With r²SCAN, we obtain for W3FeB3 (space group Cmcm) a volume of 10.3 Å³/atom.

With r²SCAN, we obtain for K6HgPt(HSO3)2(SO3)2Cl4 (space group P1) a volume of 19.1 Å³/atom.

With HSEsol, we obtain for LiSr2SiF (space group Pmma) a volume of 25.3 Å³/atom.

Calculations on Ni3GeSi5 (space group Imm2) with r²SCAN yield a volume of 13.4 Å³/atom.

Calculations on Cu3Hf2Ta2O12 (space group Pn-3) with r²SCAN+U yield a volume of 11.6 Å³/atom.

Calculations on NaGaTe2 (space group I4/mcm) with r²SCAN+rVV10 yield a volume of 28.3 Å³/atom.

With r²SCAN+rVV10, we obtain for K3SbSe3 (space group P213) a volume of 32.7 Å³/atom. In experiments on it, the volume is 33.51 Å³/atom (diffraction).

Calculations on Ti48Si15Bi (space group P-6m2) with r²SCAN yield a volume of 15.6 Å³/atom.

With r²SCAN, we obtain for Pt3CuAg2 (space group R-3m) a volume of 15.2 Å³/atom.

Calculations on SrIr2O6 (space group P-31m) with HSE yield a volume of 14.0 Å³/atom.

With r²SCAN, we obtain for V4O9 (space group C2/m) a volume of 11.4 Å³/atom. When V4O9 (Pnma) is measured, the volume is 11.76 Å³/atom (diffraction).

Calculations on KSc3S5 (space group Pnma) with r²SCAN+rVV10 yield a volume of 22.9 Å³/atom.

With r²SCAN, we obtain for Hf7Pd35Te12 (space group Cmmm) a volume of 19.8 Å³/atom.

Calculations on BaYHO2 (space group P3221) with r²SCAN yield a volume of 16.6 Å³/atom.

Calculations on Si5O4N4 (space group Pmc21) with GGA-PBEsol yield a volume of 12.1 Å³/atom.

Calculations on Na6Sr4CaCdIn6O18 (space group C2) with r²SCAN yield a volume of 13.4 Å³/atom.

With r²SCAN, we obtain for TiMnFe2Ni4Sb4 (space group P-42m) a volume of 16.9 Å³/atom.

With r²SCAN, we obtain for NiZr7Te14 (space group P3) a volume of 31.7 Å³/atom.

With r²SCAN, we obtain for MoO3 (molybdenum trioxide) (space group I-42d) a volume of 16.9 Å³/atom. As measured, MoO3 (Pnma) has a volume of 12.69 Å³/atom (diffraction).

Calculations on SrNiRhGa2 (space group P4/nmm) with DFT-LDA yield a volume of 17.2 Å³/atom.

With r²SCAN+rVV10, we obtain for Ba5YO6 (space group C2/m) a volume of 19.3 Å³/atom.

Calculations on Zn2Mo3O8 (space group P63mc) with r²SCAN+rVV10 yield a volume of 10.9 Å³/atom. Experiment gives it a volume of 11.00 Å³/atom (18 K, diffraction).

With r²SCAN+U+rVV10, we obtain for GdCuO3 (space group R-3c) a volume of 10.8 Å³/atom.

With r²SCAN, we obtain for CuTcO4 (space group I-4) a volume of 20.6 Å³/atom.